rhombohedral PdAl (space group R-3m) | HISS | V/N: 14 Å^3/atom
Cs2SrMnBr6 (space group P-3m1) | HSE06 | a-axis lattice constant: 7.940 Å | unit-cell edge length c: 7.345 Å | ρ: 3.676 g/cm³ | mean nearest-neighbor separation: 2.959 Å
monoclinic Ga<sub>3</sub>TeSe<sub>2</sub> (space group Cm), (001) plane strained biaxially by +1%, remaining dimensions unchanged | r2SCAN+D3(BJ) | mean nearest-neighbor separation: 2.476 Å | shortest bond length from Te to its first coordination sphere: 2.634 Å | maximum distance from Te to its first-shell neighbors: 2.659 Å
TiRu3Al2 (space group Cmmm) | r2SCAN+SOC | density of states N(E) averaged over approximately E<sub>F</sub> ± 0.2 eV: 0.695 states/eV per atom
rhombohedral NaSbSe<sub>2</sub> (space group R-3m) | PBEsol | softest optical mode frequency at q = 0 (negative if unstable): 76.13 cm^-1
trigonal Nb<sub>2</sub>Mo<sub>2</sub>SSe<sub>7</sub> (space group P3m1) | rVV10 | softest optical mode frequency at q = 0 (negative if unstable): 14.07 cm^-1
chalcopyrite ZnSiP<sub>2</sub> | r2SCAN50 | calculated band gap: 4.1 eV; vs experiment: band gap 2.07 eV (experimental pseudodirect gap quoted from Landolt-Börnstein)
NbPt2 (space group Immm), +3% uniaxial strain along [010] | HSE06 | calculated band gap: 0.0 eV
orthorhombic MoGe (space group Cmcm), keeping the MoSi lattice | HSE12 | calculated band gap: 0.0 eV
cubic IrRhAgGa (space group F-43m) | PET-OMAD-S (machine-learned potential) | aggregate compressional wave velocity V<sub>P</sub>: 4.511 km/s | transverse acoustic velocity v<sub>T</sub> in polycrystalline form: 1.943 km/s | Debye temperature from elastic constants: 268.9 K
tetragonal MgTa<sub>2</sub>O<sub>6</sub> (space group P4<sub>2</sub>/mnm), uniaxial strain ∥ [110]: -0.8% | DD-RSH-CAM | calculated band gap: 5.5 eV; vs experiment: MgTa2O6 (P42/mnm): optical gap 4.28 eV (at an unstated temperature, from the absorption edge in transmission, on a single crystal)
trigonal Ba<sub>3</sub>OS<sub>2</sub> (space group P-3m1) | MACE-MPA-0 (machine-learned potential) | softest optical mode frequency at q = 0 (negative if unstable): 45.41 cm^-1
orthorhombic PtCuAl (space group Imm2) | PBEsol | formation enthalpy: -0.6 eV/atom
B19 VPt, uniaxial strain ∥ [010]: +1.6% | PBEsol | softest optical mode frequency at q = 0 (negative if unstable): 92.94 cm^-1
rhombohedral GeC (space group R-3m), -0.5% equibiaxial strain in (0001) | HSE12s | calculated band gap: 1.0 eV
ordered In0.25Ga0.25Al0.5N (space group C2/m), P = 4 GPa | HSE06 | maximum distance from N to its first-shell neighbors: 2.221 Å | volumetric strain: -1.591 %
tetragonal Sc<sub>2</sub>Au<sub>2</sub>CuAg (space group I4/mmm) | N12 | formation enthalpy: -0.5 eV/atom
tetragonal CdSiP<sub>2</sub> (space group I-42d), +1.5% [100] uniaxial strain, lateral dimensions fixed | r2SCAN | elastic strain energy: 1.866 meV atom⁻¹ | uniaxial stress σ (positive in tension): 1.866 GPa
tetragonal WPtRh (space group I4mm) | HSE06 | V/N: 15 Å^3/atom
orthorhombic YNiB<sub>2</sub> (space group Amm2), under 6 GPa | MACE-MPA-0 (machine-learned potential) | V/N: 13 Å^3/atom
monoclinic Ni<sub>4</sub>LiCu (space group P2/m) | LDA | density of states N(E) averaged over approximately E<sub>F</sub> ± 0.4 eV: 1.322 states/eV per atom | electron spin polarization in an energy window around E<sub>F</sub>: -34.71 % | maximum site-projected spin moment: 0.385 Bohr magnetons
tetragonal Ti<sub>4</sub>TaCu<sub>3</sub> (space group P4/mmm) | SG4 | density of states N(E) averaged over approximately E<sub>F</sub> ± 0.2 eV: 1.313 states/eV per atom
cubic Au<sub>3</sub>TaSe<sub>4</sub> (space group P-43m) | HSE06 (remark: without LO-TO splitting) | maximum zone-center phonon frequency (no LO-TO splitting): 245 cm^-1
cubic Li<sub>2</sub>MgIn (space group Fm-3m) | HSE06 | V/N: 19 Å^3/atom
WC-type ZrTe, +0.8% equibiaxial strain in (10-10) | mBEEF | density of states N(E) averaged over approximately E<sub>F</sub> ± 0.2 eV: 0.143 states/eV per atom | elastic strain energy: 1.403 meV atom⁻¹ | ⟨σ<sub>∥</sub>⟩ (tension positive): 1.305 GPa
TiRuIrAl (space group F-43m) | PBEsol | V/N: 14 Å^3/atom
triclinic RbCdIrI<sub>3</sub>BrCl<sub>2</sub> (space group P1) | HSE06 | ρ: 4.626 g/cm³ | mean nearest-neighbor separation: 2.616 Å | a-axis lattice constant: 6.926 Å | b lattice parameter: 7.062 Å | unit-cell edge length c: 7.738 Å | average nearest-neighbor distance around Br (CN = 2): 2.674 Å
Ca2Al2O5 (space group Ima2) | r2SCAN+D3(BJ) | static dielectric constant: 11
Ag2CdSiSeTe3 (space group Cm), -3.6% biaxial strain in the (100) plane, other dimensions held | HSE06 (remark: without LO-TO splitting) | maximum zone-center phonon frequency (no LO-TO splitting): 417 cm^-1
trigonal Mg<sub>2</sub>CdZn<sub>3</sub>Te<sub>6</sub> (space group P3m1) | r2SCAN0 | calculated lowest direct bandgap: 3.054 eV
half-Heusler ErPdBi | PBEsol | V/N: 24 Å^3/atom
orthorhombic MgPt<sub>2</sub>Ni (space group Cmmm) | HSE06 (remark: without LO-TO splitting) | maximum zone-center phonon frequency (no LO-TO splitting): 313 cm^-1